DFT results

diffusion Monte Carlo on cohesion (with LDA's fixed nodes) predicts that Ba8P5H (I-4) has a DMC atomization energy per atom of 3.61 eV atom⁻¹.
the RPA on formation and cohesion (on r2SCAN's orbitals) gives ordered ZrSe1.5S1.5 (Pm) a RPA atomization energy per atom of 4.67 eV atom⁻¹.
r2SCAN gives GaTi5Sb2 (I4/mcm) a magnetization M of 0.00 μB/atom.
r2SCAN predicts that the (20-1) facet of Y5KS8 (C2/m) has an ionization potential of 5.07 eV.
r2SCAN gives the (211) facet of AlNiNb (Imma) a surface energy γ of 2.51 J m⁻².
r2SCAN gives MoYF6 (R-3) a G of 13 GPa and an elastic modulus of 21 GPa.
r2SCAN predicts that the (11-23) facet of Fe3Zr2Si (P6_3/mmc) has a surface energy γ of 2.43 J m⁻².
diffusion Monte Carlo on cohesion (with LDA's fixed nodes) predicts that CaAlSiH (P3m1) has a DMC atomization energy per atom of 3.53 eV atom⁻¹.
the Hubbard-I limit (on PBEsol, with multiplets scaled to measurement) predicts that SnRu2Ce2 (Cmmm) has a Hubbard-I f-ion valence of 3 and a VB → f electron transfer energy in the Hubbard-I limit of 4.3 eV.
r2SCAN gives the (100) facet of RhNi2Y6 (Immm) (NSP calculation) a work function of 2.89 eV.
HSE06 predicts that CrAlZnO4 (Imma) has a calculated minimum vertical gap between the valence and conduction bands of 5.15 eV, a ρ of 5.02 g cm⁻³ and a signed distance to the hull of all other phases (positive above) of 2 meV atom⁻¹.
PBE0 gives AlAgSiO4 (P6_3) a magnetization M of 0.00 μB/atom.
r2SCAN+rVV10 gives Rb3AuPb4 (Pmmn) a magnetization M of 0.00 μB/atom.
r2SCAN gives the (113) facet of Pt6MnZr (P4/mmm) a surface energy γ of 2.08 J m⁻².
r2SCAN+rVV10 gives PS2 (P2_1) a G of 9 GPa and an elastic modulus of 23 GPa.
r2SCAN gives the (011) facet of Ga3Ti10Sb3 (Fmm2) a surface energy γ of 1.76 J m⁻².